First-principles data

Cd4SnTe5 (Imm2) was studied in MACE-MPA-0+D3(BJ) (machine-learned potential) (remark: doubtful: it relaxed to a cell whose proportions differ from the given one's by over 8%), where its formation energy from the elements equals -0.25 eV atom⁻¹.

Within r²SCAN+rVV10, SrSn2SbAs (C2/m) is found to have a formation energy from the elements of -0.56 eV atom⁻¹.

OPtSc3 (Pm-3m) was studied in SCAN, where its formation energy from the elements equals -1.99 eV atom⁻¹.

Within r²SCAN+rVV10, In2IrMg4Pd (P-6m2) is found to have a formation energy from the elements of -0.39 eV atom⁻¹.

Within HSE06, Hg6S5Se (P3m1) (remark: doubtful: it includes the strain energy of another functional's geometry) is found to have a formation energy from the elements of -0.22 eV atom⁻¹.

Within HSE06, Ni2Sb2Sr (P-3m1) is found to have a formation energy from the elements of -0.42 eV atom⁻¹.

AlCu2Ni (F-43m) was studied in r2SCAN, where its formation energy from the elements equals -0.27 eV atom⁻¹.

Within MS-PBEl, InPd3 (P63/mmc) (remark: doubtful: it includes the strain energy of another functional's geometry) is found to have a formation energy from the elements of -0.44 eV atom⁻¹. Experiment gives InPd3 (I4/mmm) a formation enthalpy of -212.6 kJ/mol (powder, 320 K, liquid-tin solution calorimetry).

Nb2Si2Ta (P4/mbm) was studied in PBEsol, where its formation energy from the elements equals -0.70 eV atom⁻¹.

Within SCAN, B2PbS3Se (C2) (remark: doubtful: it includes the strain energy of another functional's geometry) is found to have a formation energy from the elements of -0.50 eV atom⁻¹.

Within vdW-DF2, BaCd3Zn (I4mm) is found to have a formation energy from the elements of -0.35 eV atom⁻¹.

Within MS-PBEl, ordered Ga2GeTe0.5Se0.5 (I-4) is found to have a formation energy from the elements of -0.20 eV atom⁻¹.

Within PBEsol, Ba2CaSeO6 (Fm-3m) is found to have a formation energy from the elements of -2.32 eV atom⁻¹.

Cu3O (P-31m) was studied in r2SCAN, where its formation energy from the elements equals -0.27 eV atom⁻¹.

Within optB86b-vdW, Al9Ni2Ti (P-1) (remark: doubtful: it includes the strain energy of another functional's geometry) is found to have a formation energy from the elements of -0.23 eV atom⁻¹.

BrFrI2Rb2 (Cm) was studied in r²SCAN+SOC (remark: doubtful: it includes the strain energy of another functional's geometry), where its formation energy from the elements equals -1.90 eV atom⁻¹.